{"compound": "orthorhombic Sn2Ge5Si", "space_group": "Fmm2, no. 42", "method": "PBE+D3", "relative energy E_rel (reference: I-4 ordering) [meV per atom]": 20.18}
{"compound": "In2GaAlO6", "space_group": "Cm", "method": "PBE", "hole eff. mass (directional harmonic avg.) [m_e]": 2.772}
{"compound": "ZnGeN2", "space_group": "R-3m", "method": "GW (G0W0 from PBE)", "computed bandgap [eV]": 1.6, "experiment": "ZnGeN2 (beta-NaFeO2-type orthorhombic, Pna21): band gap = 3.4 eV (powder, UV-vis diffuse reflectance)"}
{"compound": "beta-cristobalite silica", "space_group": "Fd-3m, no. 227", "system": "+2.4% uniaxial strain parallel to [111]", "method": "non-SCC DFTB (tight binding)", "lowest zone-center optical phonon frequency (negative if imaginary) [cm^-1]": -105.9}